Simulation summary

r²SCAN run on 3C-silicon carbide, P in an interstitial position, in the energetically most favorable arrangement on its migration route (remark: a rival form or path lies close; not checked against measurements) finished: V_rel (q = +1, EF = VBM) = 25.1 Å3, relaxation volume in charge state +1 with the Fermi level at the conduction band minimum = 24.6 Å3
transition-state theory on optB88-vdW//r²SCAN+rVV10 run on pristine Cu(111), reaction Ru(tmm)(CO)3 → Ru(tmm)(CO)2* + CO* (Ru(tmm)(CO)3 = tricarbonyl(trimethylenemethane)ruthenium) at a full inhibitor layer of benzotriazole (bound by benzotriazole → C6H4N3* + ½ H2; 4.7 per nm²), less one molecule per cell,, 1.48 nm² supercell, gas pressure 10 Pa (remark: not checked against measurements; the inhibitors move aside, over an unknown barrier; with estimated vibrations) finished: log10(k/s⁻¹) from the adsorbed state at 250 °C = -10.2
r²SCAN+rVV10 run on Pca21-phase HfO2 in which Ce fills adjacent cation planes normal to a in turn, on 12.5% of the cation sites, Hf28Ce4O64 cell at its equilibrium lattice parameters (remark: not checked against measurements) finished: theoretical electronic band gap (counting any defect levels) = 2.28 eV
ωB97M-V//ωB97X-D3(BJ) run on gas-phase ion-pair dissociation e⁻ + IrF2Cl → IrFCl⁺ + F⁻ + e⁻ (remark: not checked against measurements) finished: 0 K thermochemical threshold energy = 10.21 eV
LAK + Boltzmann transport with a constant relaxation time run on SnTaS2 (P63/mmc), r2SCAN structure (remark: the same calculation in r2SCAN missed its lab check on Hall coefficients for a constant mean free path; may not be converged; so anisotropic that a polycrystal's value can lie far from the mean) finished: ordinary RH at 295 K (H ∥ a, low-field limit, negative if electron-like) = 1.98 ×10⁻¹⁰ m³/C, ordinary part of the weak-field Hall coefficient at 295 K for H//c (RH < 0 if electron-like) = -0.460 ×10⁻¹⁰ m³/C, direction-averaged initial slope dρ_H/dB of the ordinary Hall resistivity at 295 K (negative if electron-like) = 1.17 ×10⁻¹⁰ m³/C
r²SCAN-D4//ωB97X-D3(BJ) run on vapor-phase elimination of atomic F from PFCl to give PCl (remark: not checked against measurements) finished: dissociation energy at 0 K = 4.83 eV
RPBE run on C15 HfMo2 finished: unit-cell parameter a = 7.6147 Å [experimental value: a = 7.562 Å (MgCu2 type)]
rev-vdW-DF2 run on SiF3N(CH3)2 on the Si-terminated C49-TiSi2(021) surface (a < c < b) finished: intra-adsorbate C–N bond length = 1.47 Å, intra-adsorbate N–Si bond length = 1.71 Å, length of the longest Si-F bond within the adsorbed species = 1.59 Å
rev-vdW-DF2 run on bond cleavage in Ta(NH3)F3* yielding Ta(NH2)F3* + H* on ε-TaN(10-11) terminated by N atoms (remark: this method puts whole depositions too far uphill) finished: surface reaction energy ΔE, each adsorbate in its own cell = -1.55 eV
scalar-relativistic r²SCAN run on isolated system of one neutral boron atom and one neutral iodine atom, lowest of the calculated electronic states finished: HOMO level at 0.5 Å separation = -1.31 eV, HOMO level at 0.6 Å separation = -2.30 eV, HOMO level at 0.7 Å separation = -1.98 eV, HOMO level at 0.8 Å separation = -2.32 eV, HOMO level at 0.9 Å separation = -2.74 eV, HOMO level at 1 Å separation = -2.69 eV
LDA on r²SCAN+rVV10 geometries run on unsupported 6-cation-layer (010) slab cleaved from ferroelectric o-Hf0.5Zr0.5O2 (Pca21), polar c axis, alternating Hf and Zr planes, 2 O adsorbed as peroxide on each surface per 27 Å² cell (remark: not checked against measurements) finished: surface energy per unit area (mean of both faces, relative to the crystal and free O2 at 0 K) = 1.73 J m-2, formation energy relative to monoclinic P21/c bulk and gas-phase O2 at 0 K = 520.4 meV per cation, parent-crystal ΔE vs. bulk monoclinic (P21/c) = 43.3 meV per cation, adsorption energy per O atom as peroxide, relative to the bare film and O2 (negative if favorable) = -0.247 eV, size of the vacuum-level shift from one face to the other = 0.01 eV
optB88-vdW//r²SCAN+rVV10 run on bare Ru(0001), reaction C6H15O3Si* + H2 → Si(nPr)(OMe)3 + H* at a full inhibitor layer of trimethoxy(propyl)silane (bound by Si(nPr)(OMe)3 → SiC6H15O3* + ½ H2; 1.9 per nm²), 1.57 nm² cell (remark: r2SCAN+rVV10 missed its lab check on layers' densities and losses; a barrierless path may exist; a higher saddle may lie on the way; the reference surface relaxed to a lower form) finished: apparent activation energy relative to the separated reactants = -0.12 eV, largest Ea from a path minimum = 0.62 eV
HSE06 on r²SCAN geometries run on amorphous In-Ga-Zn-O (In:Ga:Zn = 2:1:2), O atom (bonded to 2 In and 1 Zn; 3.45 Å from the defect) at interstitial H (charge +1; as a hydroxyl; nearest metals In at 2.5 Å, Ga at 2.7 Å, In at 2.7 Å, In at 2.9 Å and Ga at 2.9 Å) (remark: such values missed their lab check; a learned potential made the glass) finished: ¹⁷O quadrupolar coupling constant C_Q = -5.06 MHz
RPBE run on Rh (rhodium metal) (Fm-3m), [210] tensile deformation with full transverse and shear relaxation (remark: the same calculation in r2SCAN missed its lab check) finished: ideal tensile strength σ_ideal at the first Cauchy stress maximum = 19.4 GPa
r²SCAN+rVV10//rev-vdW-DF2 run on reaction H2O* + O* → 2 OH* on Mo/Si-terminated tetragonal MoSi2(110) (remark: not checked against measurements) finished: surface reaction energy ΔE, each adsorbate in its own cell = 0.01 eV
HSE run on sellaite (magnesium fluoride), Si in an interstitial position (remark: a lower state may be missing; a charge may not be stable; the host's gap may be too narrow; this method missed its lab check) finished: (-2/-3) level relative to the valence band maximum = 9.41 eV, (-2/-3) level's depth below the conduction band minimum = 0.06 eV
transition-state theory on r²SCAN+rVV10 run on hydroxylated monoclinic HfO2(-111) bearing 2.3 μ1-OH, 2.3 bridging OH and 2.3 H2O per nm², etch step *Hf + *OH + HF(g) → *Hf-F + H2O(g) (HF turning OH into H2O), 1.31 nm² slab cell (remark: not checked against measurements; the products lie above the transition state) finished: log10 of the rate constant (s⁻¹) from the adsorbed state at 25 °C = 11.1, log10 of the rate constant (s⁻¹) from the adsorbed state at 250 °C = 11.6, log10 of the rate constant (s⁻¹) from the adsorbed state at 600 °C = 11.9
RPBE//rev-vdW-DF2 run on MoO2(acac)2 adsorbed on Mo(110) precovered with 11.4 Si per nm², 1.75 nm² cell, acac: acetylacetonate (remark: the same calculation in rev-vdW-DF2 missed its lab check on clean surfaces) finished: adsorption energy (negative values indicate binding) = -1.62 eV
LAK on r²SCAN geometries run on low-density amorphous InGaZnO4 (5.24 g/cm³), Zn atom (bonded to 4 O at 1.92 to 2.06 Å), no defects, quench #2 (remark: such values missed their lab check; a learned potential made the glass) finished: C_Q(⁶⁷Zn) = -26.2 MHz
r²SCAN+rVV10 run on Al2SiO5 glass, reaction Si-O + NH3 → Si-NH2 + H-O of one molecule with one Si-O bond, initial state with the molecule next to a single representative bond, d(Si–O) = 1.57 Å, ∠Si–O–Al = 162°, attacked Si bonded to 4 O, leaving O to 1 Si + 1 Al (remark: a learned potential made the glass; other bonds change too) finished: Bader effective charge of the Si being attacked = 3.22 e, Bader charge of the leaving oxygen = -1.64 e, AIM charge on the nitrogen atom from the reactant molecule = -1.39 e, Bader charge q(H) of the transferred atom = 0.51 e
scalar-relativistic r²SCAN run on isolated system of one neutral molybdenum atom and one neutral xenon atom, spin treatment: unrestricted, state: lowest found finished: ⟨S²⟩ value at R = 1.4 Å = 2.01, ⟨S²⟩ value at R = 1.5 Å = 6.02, ⟨S²⟩ value at R = 1.6 Å = 6.02, ⟨S²⟩ value at R = 1.8 Å = 6.03, ⟨S²⟩ value at R = 2 Å = 6.03, ⟨S²⟩ value at R = 2.2 Å = 12.01
GGA-PBEsol run on CdNa2Pb (F-43m) finished: unit-cell parameter a = 7.349 Å [experimental value: a = 7.39 Å (diffraction)]
HSE06 on r²SCAN geometries run on In2O3 in the amorphous phase, In atom (neighbours O at 2.01, 2.07, 2.09, 2.13 and 2.61 Å; nearest metal In at 3.33 Å; 2.3 Å from the defect) at an O vacancy (charge +1; the missing O was bonded to 4 In; nearest metals In at 1.9 Å, In at 2.2 Å, In at 2.3 Å, In at 2.6 Å and In at 3.6 Å) (remark: a learned potential made the glass; it may ionize in a larger cell; this form is never the stable one in HSE06) finished: s-orbital spin population in the atom's PAW sphere = 0.006 electrons, p-electron spin moment of the atom within its PAW sphere = 0.003 electrons, d-orbital spin population in the atom's PAW sphere = 0.003 electrons
rev-vdW-DF2 run on (101) surface of α-cristobalite SiO2 with 4.9 Q³ silanols/nm², band of the antisymmetric C-H stretch of CH3 bonded to In (4 modes per cell) at the reacting site after the step O-H* + InMe3 → O-InMe2* + CH4, 1.6 nm² per periodic cell (remark: such values missed their lab check in r2SCAN+rVV10; the product may have lower forms) finished: intensity-weighted mean harmonic frequency = 3056 cm⁻¹
HSE run on interstitial O in amorphous In-Ga-Zn oxide (In:Ga:Zn = 3:1:2), mean over sites, Fermi level at the conduction band minimum, against ½O2 (remark: a learned potential made the glass; not checked against measurements, and a related check on crystals missed) finished: charged-state formation energy (q = 0) = 0.92 eV, charged-state formation energy (q = -2) = -0.50 eV
harmonic transition-state theory on optB88-vdW//rev-vdW-DF2 run on reaction Ir(acac)(CO)2* + O* → Ir(CH3C(O)CC(CH3)O)(CO)2* + OH* on Ir(111) precovered with 7.4 O per nm², 1.61 nm² cell, acac: acetylacetonate (remark: the same calculation in rev-vdW-DF2 missed its lab check on clean surfaces' barriers; may be too fast, as any rise to the separated fragments isn't counted) finished: log10 k_fwd (s⁻¹ per site, unit coverages) at 200 °C = -5.6, log10 k_fwd (s⁻¹ per site, unit coverages) at 300 °C = -2.6, log10 k_fwd (s⁻¹ per site, unit coverages) at 400 °C = -0.5
ωB97M-V//r²SCAN+rVV10 run on MgCl2(10-14), reaction Mg* + 2 Cl* + 2 NMe3(g) → Mg vacancy + MgCl2(NMe3)2(g) at a top Mg atom (originally bonded to 5 Cl), 1.56 nm² cell (remark: not checked against measurements) finished: ΔE_rxn per atom removed (overall reaction) = 0.72 eV
PBE0-D3(BJ)//ωB97X-D3(BJ) run on dissociative electron capture by RhF yielding Rh⁻ + F in the gas phase (remark: not checked against measurements; an atom's spin-orbit lowering may be too small) finished: 0 K thermochemical threshold energy = 2.94 eV
ωB97M-V/SMD//B3LYP-D4 run on eighth transition state in the aqueous cleavage of the Si-O bond of Si(NH2)2(OH)-OSiH3 (a cluster model of silicon oxynitride) by water (helped by H3PO4), 3 further explicit waters, etchant at 1 mol/L, associative path; at this point: H transfer finished: WBI of the Si–O bond to the leaving group = 0.44, IAO charge on the central Si atom = 1.79 e, IAO atomic charge on the departing O atom = -0.91 e
r²SCAN (VASP) run on Si (silicon) (Fd-3m), interstitial Cu atom at a coherent twin interface on the (111) plane, q = +1 finished: Bader charge on Cu at the most stable fault site = 0.2 e, minimum Cu–Si separation for the most stable site within the fault = 2.413 Å, Q_Bader(Cu), far from the fault = 0.2 e, d_min(Cu–Si) far from the fault = 2.415 Å
r²SCAN run on gallium zinc oxide (amorphous, 5 Ga per 1 Zn), Ga atom (bonded to 5 O; 3.37 Å from the defect) at an O vacancy holding two H (charge +2; as one H on metal and a hydroxyl; the missing O was bonded to 2 Ga and 2 Zn; nearest metals Ga at 1.8 Å, Zn at 2.2 Å, Ga at 2.3 Å, Zn at 2.5 Å and Ga at 3.2 Å) (remark: such values missed their lab check; a learned potential made the glass) finished: quadrupole interaction constant C_Q of the ⁷¹Ga nucleus = -17.4 MHz, EFG asymmetry parameter η = 0.29
RPBE-D3//r²SCAN+rVV10 run on SiF4/h-BN (freestanding monolayer), coverage 0.74 × 10¹⁴ cm⁻², molecular state (remark: not checked against measurements) finished: E_ads (negative for stable adsorption) = -0.19 eV